Computed values

Na₆PbO₅ (space group I4mm) | r2SCAN meta-GGA | mean atomic volume 13.7 Å3/atom [observed: volume 13.72 Å³/atom (diffraction)]
SiGe (space group Pmma), +2.4% biaxial strain in the (100) plane, other dimensions held | MACE-MPA-0 (machine-learned potential) | total energy per atom referenced to zero strain 13.65 meV per atom | half-trace of the in-plane stress tensor (compression negative) 3.941 GPa
Fe₇Ni (space group Im-3m) | DFT (PBE) | mean atomic volume 11.7 Å3/atom
RuCoPtNi (space group P4mm) | DFT (PBEsol) | DOS within ~0.2 eV of EF 1.242 states/eV per atom | average vF 2.880 10⁵ m/s | spin polarization around the Fermi energy -26.33 % | largest on-site spin moment 1.062 μB
TiReS₃Te (space group P3m1) | PBE+D3(BJ) | heat of formation -0.64 eV atom⁻¹
B3 AlP, biaxially strained by -1% in the (110) plane | DFT (PBE) | lowest optical phonon frequency at Γ (imaginary shown as negative) 431.7 cm⁻¹
In2GaSeS3 (space group P3m1), +4.5% uniaxial strain along [11-20], other dimensions held | r2SCAN+D3(BJ) | mean nearest-neighbour distance 2.471 angstrom | shortest S nearest-neighbour distance 2.324 angstrom | longest S–X distance (X = first-shell neighbor) 2.750 angstrom
Al6P5As (space group Cm) | DFT (PBEsol) (remark: doubtful) | me* 0.31 mₑ